LAK gives rock-salt RbF (#225) an isotropic shear modulus of 16.2 GPa, an isotropic Young's modulus of 42.4 GPa, an isotropic Poisson's ratio of 0.304, an elastic constant C11 of 78.5 GPa, an elastic constant C12 of 15.0 GPa and an elastic constant C13 of 15.0 GPa. As measured, RbF (Fm-3m) has a shear modulus of 13 GPa (rocksalt), a Young's modulus of 33.35 GPa (NaCl structure, polycrystal, 298 K, Voigt-Reuss-Hill average of single-crystal constants, from single-crystal elastic constants), a Poisson's ratio of 0.299 (rock salt, 295 K, Hill average of single-crystal constants, ultrasonic pulse), a C11 of 57 GPa (rock salt, single crystal) and a C12 of 12.5 GPa (rock salt, single crystal).
revPBE+D3 predicts that dimorphite (As₄S₃) (#62) has an isotropic shear modulus of 12.0 GPa, an isotropic Young's modulus of 29.2 GPa, an isotropic Poisson's ratio of 0.214, an elastic constant C11 of 31.7 GPa, an elastic constant C12 of 10.4 GPa and an elastic constant C13 of 9.6 GPa.
vdW-DF3-opt2 gives Tb3Fe5O12 (Ia-3d) an isotropic shear modulus of 69.6 GPa, an isotropic Young's modulus of 182 GPa, an isotropic Poisson's ratio of 0.310, an elastic constant C11 of 254 GPa, an elastic constant C12 of 112 GPa and an elastic constant C13 of 112 GPa.
r2SCAN predicts that bixbyite In₂O₃ (#206) has an isotropic shear modulus of 64.4 GPa, an isotropic Young's modulus of 172 GPa, an isotropic Poisson's ratio of 0.331, an elastic constant C11 of 253 GPa, an elastic constant C12 of 127 GPa and an elastic constant C13 of 127 GPa. Experimentally, In2O3 (phase not stated) has a Young's modulus of 160.03 GPa (film, 298 K, crystallised by plasma bombardment at -800 V bias, on glass, 30 nm indentation depth, nanoindentation).
BEEF-vdW gives fcc Ir an isotropic shear modulus of 212 GPa, an isotropic Young's modulus of 522 GPa, an isotropic Poisson's ratio of 0.232, an elastic constant C11 of 550 GPa, an elastic constant C12 of 213 GPa and an elastic constant C13 of 213 GPa. Measurements on Ir (Fm-3m) find a shear modulus of 208 GPa (293 K), a Young's modulus of 510 GPa (in tension), a Poisson's ratio of 0.26 (fcc, 298 K, annealed), a C11 of 580 GPa (single crystal, 300 K) and a C12 of 242 GPa (fcc, 298 K).
r2SCANh predicts that Zr3Al (Pm-3m) has an isotropic shear modulus of 63.2 GPa, an isotropic Young's modulus of 158 GPa, an isotropic Poisson's ratio of 0.247, an elastic constant C11 of 163 GPa, an elastic constant C12 of 74.6 GPa and an elastic constant C13 of 74.6 GPa. In experiments on it, the Young's modulus is 135 GPa (L1_2).
PBE+D3 gives trigonal Mg₃Bi₂ an isotropic shear modulus of 18.0 GPa, an isotropic Young's modulus of 47.2 GPa, an isotropic Poisson's ratio of 0.310, an elastic constant C11 of 66.3 GPa, an elastic constant C12 of 36.1 GPa and an elastic constant C13 of 23.0 GPa. When it is measured, the shear modulus is 13.4 GPa (resonant ultrasound spectroscopy) and the Young's modulus is 36 GPa (by resonant ultrasound spectroscopy).
revPBE predicts that zircon-type LuPO₄ (#141) has an isotropic shear modulus of 62.9 GPa, an isotropic Young's modulus of 162 GPa, an isotropic Poisson's ratio of 0.288, an elastic constant C11 of 223 GPa, an elastic constant C12 of 24.9 GPa and an elastic constant C13 of 90.7 GPa. When it is measured, the shear modulus is 73.3 GPa (Hill average of elastic constants measured by Brillouin scattering), the Young's modulus is 192.1 GPa (Hill average of elastic constants measured by Brillouin scattering), the Poisson's ratio is 0.31 (Hill average of elastic constants measured by Brillouin scattering), the C11 is 320 GPa (Brillouin scattering), the C12 is 36 GPa (Brillouin scattering) and the C13 is 115 GPa (Brillouin scattering).
PBE predicts that epsilon-FeSi (#198) has an isotropic shear modulus of 142 GPa, an isotropic Young's modulus of 350 GPa, an isotropic Poisson's ratio of 0.233, an elastic constant C11 of 384 GPa, an elastic constant C12 of 136 GPa and an elastic constant C13 of 136 GPa. In experiments on it, the shear modulus is 116.5 GPa (ultrasonic interferometry with synchrotron X-rays), the Young's modulus is 310 GPa, the C11 is 316.7 GPa (single crystal, 300 K) and the C12 is 105.8 GPa (single crystal, 6.5 K, ultrasonic pulse-echo).
SCAN predicts that zinc-blende ZnSe (F-43m) has an isotropic shear modulus of 30.7 GPa, an isotropic Young's modulus of 79.7 GPa, an isotropic Poisson's ratio of 0.298, an elastic constant C11 of 90.4 GPa, an elastic constant C12 of 53.3 GPa and an elastic constant C13 of 53.3 GPa. When it is measured, the shear modulus is 28.5 GPa (polycrystal), the Young's modulus is 67 GPa (polycrystal, standard CVD), the Poisson's ratio is 0.28 (zinc blende), the C11 is 80.7 GPa (zincblende, 298 K) and the C12 is 49 GPa (sphalerite, single crystal).
r2SCAN+D4 predicts that hexagonal MgB₂ has an isotropic shear modulus of 131 GPa, an isotropic Young's modulus of 308 GPa, an isotropic Poisson's ratio of 0.171, an elastic constant C11 of 456 GPa, an elastic constant C12 of 52.7 GPa and an elastic constant C13 of 34.4 GPa. As measured, MgB2 (P6/mmm) has a shear modulus of 115.3 GPa (ceramic, resonant ultrasound spectroscopy), a Young's modulus of 385 GPa (single crystal, 60 mN load, inclusion grains in sintered sample, nanoindentation) and a Poisson's ratio of 0.183 (ceramic, resonant ultrasound spectroscopy).
B3LYP predicts that chalcopyrite ZnSnP₂ has an isotropic shear modulus of 42.0 GPa, an isotropic Young's modulus of 103 GPa, an isotropic Poisson's ratio of 0.230, an elastic constant C11 of 102 GPa, an elastic constant C12 of 43.8 GPa and an elastic constant C13 of 44.4 GPa.